Mo2Be3B2 [Cmmm, No. 65], (150) facet by r²SCAN → specific surface energy 1.96 J m⁻²
Sc15In32GaO72 [P3, No. 143] by r²SCAN → density 6.23 g/cm^3, energy relative to competing phases 42 meV atom⁻¹, cohesion energy 5.31 eV atom⁻¹
Cu2CdSnTe2S2 [Fmm2], neutral S vacancy, S-rich by r²SCAN → formation energy 1.75 eV
Ca2InN [Cmcm, No. 63] by r2SCAN+rVV10 → elastic shear modulus 36 GPa, Young's modulus 86 GPa
ZnBe3Se4 [P-43m, No. 215] by a hybrid's calculation of manganese's light (HSE06 ΔSCF on r2SCAN+U's structure, scaled to measurement) → photon energy of Mn(II) emission 2.038 eV
Sr3GaN3 [P6_3/m, No. 176] by r²SCAN → density 4.63 g/cm^3, energy relative to competing phases -30 meV atom⁻¹, cohesion energy 4.02 eV atom⁻¹ [experimental value: density 4.616 g/cm³ (hexagonal, 235 K, calculated from X-ray cell)]
half-Heusler MgPdSb [F-43m] by r²SCAN → density 6.73 g/cm^3, energy relative to competing phases -52 meV atom⁻¹, cohesion energy 3.45 eV atom⁻¹, DOS at the Fermi level 0.40 per eV per atom
ZrWSi [Pnma, No. 62], (210) facet by GGA-PBEsol → electron work function 4.46 eV
K2MnAs2 [Ibam], (010) surface by PET-MAD, on structures that it relaxed and DFT didn't (remark: on (010), next to As, K and Mn) → activation energy for dissociative chemisorption of N2(g) (ML potential energies and geometries) 4.07 eV, energy barrier for N2(ads) dissociation from a machine learning force field (MLFF), with structures optimised by the same model 4.20 eV, N2 dissociation TS energy from a machine-learning potential on structures it optimized 4.069 eV, N2 dissociation final-state energy EFS (adjacent fragments, ML potential energies and geometries) 2.71 eV
LaMgSb2 [P4/nmm, No. 129] by r²SCAN → enthalpy of formation -0.92 eV atom⁻¹
B31 NiSi by r²SCAN → enthalpy of formation -0.47 eV atom⁻¹ [experimental value: formation enthalpy -86.3 kJ/mol, or -0.447 eV/atom]
CaHf23N12 [Pmm2, No. 25] by GGA-PBEsol → enthalpy of formation -1.29 eV atom⁻¹
PbLa2Se4 [I-42d, No. 122], (100) facet by r2SCAN+rVV10 → VBM depth below vacuum 5.07 eV
CsMg4P3 [R-3m], (0001) surface, against: water by HSE06, as a correction to r2SCAN+rVV10 → ionization potential from the HSE06 hybrid functional 1.69 eV, electron affinity (EA) from the HSE06 hybrid functional -0.14 eV
Ag16Cu8PtO4(PO4)7 [P1, No. 1], (100) facet by r²SCAN (remark: perhaps lowered by a distortion) → specific surface energy 0.44 J m⁻²
Pd5Ga2 [Pnma, No. 62] by r²SCAN → total magnetic moment per atom 0.00 μ_B/atom
YIrGe2 [Immm], (103) surface by r²SCAN → electron work function 3.98 eV
Hf2S3 [C2/m, No. 12] by r2SCAN+rVV10 → enthalpy of formation -1.78 eV atom⁻¹
FeNi5Al2 [Cmmm] by r²SCAN → total magnetic moment per atom 0.52 μ_B/atom
Mg2AuInTe4 [I-42m, No. 121] by an optimally tuned hybrid with spin-orbit coupling → calculated band gap Eg 1.62 eV
La3RhO6 [R-3], interstitial H by r2SCAN, against HSE06's band edges → donor level below the CBM 1.35 eV, deepest defect level measured from the nearest band edge 1.35 eV, EA − EV 2.49 eV, defect formation energy of interstitial hydrogen in the +1 charge state for EF at the top of the valence band -0.74 eV
Y2Au [Pnma, No. 62] by r²SCAN → total magnetic moment per atom 0.00 μ_B/atom
calcite-type GaBO3 by r²SCAN → Wulff shape elongation 1, flatness of the crystal's equilibrium form 1.44, fraction of the Wulff shape covered by the predominant {hkl} family 82 %, mean specific surface energy of the Wulff polyhedron 0.947 J m⁻², formation energy E_f of 5 nm NPs -2.272 eV atom⁻¹, ECS sphericity 0.85
Ca2Ni2Cu [Immm, No. 71] by r²SCAN → atomic volume 18.1 Å3/atom
beta-SrGe(PO4)2 by r2SCAN, with faces that a learned potential relaxed and DFT didn't → formation energy of a 5 nm nanoparticle from MLIP-relaxed slabs (no DFT relaxation) -2.455 eV atom⁻¹
beta-Mn-type Mo3Al2C, (310) facet by DFT-LDA → specific surface energy 2.63 J m⁻²
LaPtSi2 [Cmcm, No. 63] by r²SCAN → elastic shear modulus 65 GPa, Young's modulus 166 GPa
ordered InSb0.75P0.25 [I-42m, No. 121] by r2SCAN+rVV10 → atomic volume 32.1 Å3/atom
La2NHCl2 [Ibam] by HSE → total magnetic moment per atom 0.00 μ_B/atom
MgIn2GeN4 [I-42m, No. 121] by HSE → calculated smallest direct band-gap energy Eg,dir 1.98 eV
PtSO4 [C2/c, No. 15], (110) facet by r²SCAN → VBM depth below vacuum 7.24 eV
ScNi [Pm-3m] by GGA-PBEsol → elastic shear modulus 50 GPa, Young's modulus 131 GPa